Calculated properties

AgHg₂BSe₄ in I-4, tetragonal, antimony dopant on a mercury site (site 1 of 2), 1 of 8 replaced by r2SCAN meta-GGA => lattice constant a 5.918 Å, lattice constant c 11.28 Å, mean distance from the doped site to its 4 nearest neighbours 2.796 Å, change in volume per atom 2.300 %
Mg2YCu9 in C2/m by r2SCAN meta-GGA => lattice constant a 8.618 Å, lattice constant b 4.976 Å, lattice constant c 8.479 Å
TaW₃S₆Se₂ in Pmm2, orthorhombic, bromine dopant on a selenium site, 1 of 4 replaced by r²SCAN+D3(BJ) => lattice constant a 3.237 Å, lattice constant b 12.54 Å, lattice constant c 5.600 Å, mean distance from the doped site to its 3 nearest neighbours 2.601 Å, change in volume per atom -0.084 %
GeBi2Se4 in R3m by r²SCAN+rVV10 => lattice constant a 4.072 Å, lattice constant c 39.93 Å, density 7.007 g/cm³, mean distance to the nearest neighbour 2.818 Å, mean spacing of the layers 13.31 Å
BeZn3Te4 in P-4m2, Cl substituting for Te (next to 2 Be and 2 Zn), 1 in 16 by r2SCAN meta-GGA => lattice constant a 4.222 Å, lattice constant c 12.11 Å, mean distance from the doped site to its 4 nearest neighbours 2.594 Å, change in volume per atom -0.257 %
PtSi3As2 in P1 by r2SCAN meta-GGA => lattice constant a 4.979 Å, lattice constant b 5.673 Å, lattice constant c 8.337 Å
TaIrNiZn in I-4m2, tetragonal, iron dopant on an iridium site, 1 of 8 replaced by r2SCAN meta-GGA => lattice constant a 3.897 Å, lattice constant c 7.230 Å, mean distance from the doped site to its 12 nearest neighbours 2.649 Å, change in volume per atom -0.994 %
Ca₆MgGa in I4/mmm, tetragonal by r2SCAN meta-GGA => lattice constant a 5.414 Å, lattice constant c 19.05 Å
Ni8N in Fm-3m by r2SCAN meta-GGA => lattice constant a 7.147 Å [observed: Ni8N (Fm-3m): a = 7.25 Å (film, electron diffraction)]
B20 NiSi, zinc dopant on a silicon site, 1 of 16 replaced by r2SCAN meta-GGA => lattice constant a 4.464 Å, mean distance from the doped site to its 7 nearest neighbours 2.481 Å, change in volume per atom -0.044 %
Ga₄Al₄AsSb₇ in Cm, monoclinic, cadmium dopant on a gallium site (site 2 of 4), 25% Cd-doped by r2SCAN meta-GGA => lattice constant a 14.41 Å, lattice constant b 4.312 Å, lattice constant c 15.10 Å, mean distance from the doped site to its 4 nearest neighbours 2.780 Å, change in volume per atom 2.047 %
Zr4Ti2NbN7 in R-3m, C substituting for N (site 3 of 4), 14.3% C by r2SCAN meta-GGA => lattice constant a 3.170 Å, lattice constant c 54.35 Å, mean distance from the doped site to its 6 nearest neighbours 2.227 Å, change in volume per atom 1.137 %
Sr₂Pd₄CuGe₃ in C222, orthorhombic, iron dopant on a palladium site (site 2 of 3), 1 of 12 replaced by r2SCAN meta-GGA => lattice constant a 6.116 Å, lattice constant b 6.179 Å, lattice constant c 10.21 Å, mean distance from the doped site to its 4 nearest neighbours 2.444 Å, change in volume per atom -0.654 %
Cu2CaSiTe4 in Fmm2 by HSE06 hybrid DFT => lattice constant a 9.287 Å, lattice constant b 9.287 Å, lattice constant c 11.06 Å, density 4.913 g/cm³, mean distance to the nearest neighbour 2.618 Å, mean distance from Ca to its 4 nearest neighbours 3.077 Å
Ti4N in Cmmm by r2SCAN meta-GGA => lattice constant a 6.928 Å, lattice constant b 6.973 Å, lattice constant c 3.018 Å
In₃BAs₂Sb₂ in P1, triclinic by r2SCAN meta-GGA => lattice constant a 4.205 Å, lattice constant b 7.321 Å, lattice constant c 7.461 Å
Nb₂AsP in C2, monoclinic by r2SCAN meta-GGA => lattice constant a 4.809 Å, lattice constant b 11.63 Å, lattice constant c 7.585 Å
TaTi₅C₄Si₂ in P-3m1, trigonal, tungsten dopant on a titanium site (site 1 of 3), 1 of 20 replaced by r2SCAN meta-GGA => lattice constant a 3.079 Å, lattice constant c 17.71 Å, mean distance from the doped site to its 3 nearest neighbours 2.098 Å, change in volume per atom -0.355 %
BaIn₂As₂ in P2/m, monoclinic, germanium dopant on an arsenic site (site 2 of 4), 1 of 16 replaced by r2SCAN meta-GGA => lattice constant a 10.32 Å, lattice constant b 4.353 Å, lattice constant c 13.47 Å, mean distance from the doped site to its 3 nearest neighbours 2.663 Å, change in volume per atom 0.209 %
TiNi2Al5 in I4/mmm by r2SCAN meta-GGA => lattice constant a 3.916 Å, lattice constant c 14.26 Å, density 4.559 g/cm³, mean distance to the nearest neighbour 2.496 Å, shortest distance between two atoms 2.405 Å
Ti2NiAs in P-1, Pb substituting for As, 1 in 8 by r2SCAN meta-GGA => lattice constant a 3.611 Å, lattice constant b 5.049 Å, lattice constant c 7.091 Å, mean distance from the doped site to its 9 nearest neighbours 2.752 Å, change in volume per atom 2.179 %
Ti₂IrSi₂ in C2/m, monoclinic, ruthenium dopant on an iridium site, 1 of 6 replaced by r2SCAN meta-GGA => lattice constant a 9.711 Å, lattice constant b 3.869 Å, lattice constant c 8.991 Å, mean distance from the doped site to its 4 nearest neighbours 2.344 Å, change in volume per atom -0.035 %
Au₃Ag₂In₂ in C2/m, monoclinic by DFT (PBEsol) => lattice constant a 9.216 Å, lattice constant b 4.166 Å, lattice constant c 6.660 Å, density 13.60 g/cm³, mean distance to the nearest neighbour 2.884 Å, β of the conventional cell 98.23 °
hexagonal InGaO₃ by r2SCAN meta-GGA => lattice constant a 3.321 Å, lattice constant c 12.04 Å [observed: a = 3.31, c = 12.039 Å (database record of J. Inorg. Nucl. Chem. 30)]
La2TiZnBi2O2 in P-4m2 by r2SCAN meta-GGA => lattice constant a 4.219 Å, lattice constant c 10.06 Å, density 7.800 g/cm³, mean distance to the nearest neighbour 2.611 Å, mean distance from Bi to its 4 nearest neighbours 2.818 Å
Zr₅Pb₃As in P6₃/mcm, hexagonal by r2SCAN meta-GGA => lattice constant a 8.752 Å, lattice constant c 6.041 Å
TaNbCu₃Al₃ in P4mm, tetragonal by r2SCAN meta-GGA => lattice constant a 3.844 Å, lattice constant c 7.925 Å
alpha-MoO3 in Pnma by r²SCAN+rVV10 => lattice constant a 13.77 Å, lattice constant b 3.677 Å, lattice constant c 3.907 Å [observed: a = 13.864, b = 3.698, c = 3.958 Å (powder X-ray diffraction, on the paper's own axes)]
Sc₂Mn₂Ga₂C in C2/m, monoclinic by r2SCAN meta-GGA => lattice constant a 10.40 Å, lattice constant b 3.301 Å, lattice constant c 7.007 Å, density 5.797 g/cm³, mean distance to the nearest neighbour 2.139 Å, β of the conventional cell 123.3 °
GaAl6NP6 in Cm by r2SCAN meta-GGA => lattice constant a 16.25 Å, lattice constant b 3.763 Å, lattice constant c 9.209 Å
Ru₃CuAl₄ in Pmmm, orthorhombic by r2SCAN meta-GGA => lattice constant a 3.058 Å, lattice constant b 4.130 Å, lattice constant c 8.334 Å
TaCuGa₂ in P4/mmm, tetragonal, cadmium dopant on a gallium site, 1 of 16 replaced by r2SCAN meta-GGA => lattice constant a 3.937 Å, lattice constant c 3.799 Å, mean distance from the doped site to its 12 nearest neighbours 2.786 Å, change in volume per atom 1.189 %